How well do first-principles methods describe USSe (Pnma)?

Net moment: lab: 0.363 μB/atom (at 2 K, by SQUID magnetometry, on a single crystal); 0.333 μB (saturation moment per atom, PbCl2 type); 0.3633 μB (saturation moment per atom, 2 K, SQUID magnetometry); 0.5 μB (saturation moment per atom, magnetisation) | calculated: PBEsol+SOC 0.519 μB/atom; r2SCAN+SOC 0.636 μB/atom; DFT-PBE 0.667 μB/atom; DFT-HSE06 0.667 μB/atom; rev-vdW-DF2 0.66 μB/atom; mBEEF 0.667 μB/atom; DFT-PBEsol 0.659 μB/atom; rVV10 0.667 μB/atom; DFT-r2SCAN 0.667 μB/atom; HSE12s 0.667 μB/atom